DFT results

formula & space group & case & method & remark & result & expt. \\
\hline
AgBPt2(11-20) slab & R3m, no. 160 & film thickness 7.6 Å & HSE06 & - & E_vac − EF 4.99 eV & - \\
diplatinum silicide & I4/mmm, no. 139 & - & optB88-vdW & - & average volume per atom 15.9 Å3/atom & volume 15.49 Å³/atom (diffraction) \\
InLa2Si2 & P4/mbm, no. 127 & neutral missing Si atom, supercell of 30 atoms & rMS-RPBEl & - & mean density of states in a window of roughly ±0.4 eV centred on EF 0.469 states/eV per atom & - \\
AlMoO8Sr4 & Cmmm, no. 65 & neutral missing O atom (next to 1 Al), 28 atoms per supercell, pure elements as reference & BEEF-vdW & doubtful: it includes the strain energy of another functional's geometry & energy of formation 5.07 eV & - \\
AsNbO4 & Pc, no. 7 & P-on-O substitution (site 3 of 4), 1-in-16 replacement & HSE06 & - & a-axis lattice constant 5.301 Å; lattice parameter b 5.509 Å; unit cell dimension c 5.787 Å; ⟨dNN⟩ (dopant site, 2-fold coordination) 2.297 Å; ΔV_atom/V_atom 5.679 % & - \\
sodium triniobate & Ibam, no. 72 & - & LAK & doubtful: it includes the strain energy of another functional's geometry & formation energy from the elements -2.78 eV atom⁻¹ & - \\
InLaPo2(010) slab & Amm2, no. 38 & film thickness 8.9 Å & HSE06 & - & electron affinity 3.52 eV & - \\
CoInNiSb(100) slab & P21, no. 4 & film thickness 14.6 Å & r2SCAN-L & - & computed band gap 0.00 eV & - \\
La3RuSn(010) slab & P21/m, no. 11 & film thickness 7.2 Å & HISS & - & mean density of states in a window of roughly ±0.2 eV centred on EF 0.550 states/eV per atom & - \\
2H-tantalum disulfide & - & - & HSE06+D3(BJ) & - & mean density of states in a window of roughly ±0.4 eV centred on EF 0.525 states/eV per atom & - \\
K2SeSnTe & P21/m, no. 11 & - & r2SCAN-L & - & mh* (harmonic average over directions) 0.504 m0 & - \\
IrNi & R-3m & Cu substituting for Ni, 1 in 16 & PBEsol & - & mean density of states in a window of roughly ±0.4 eV centred on EF 1.494 states/eV per atom & - \\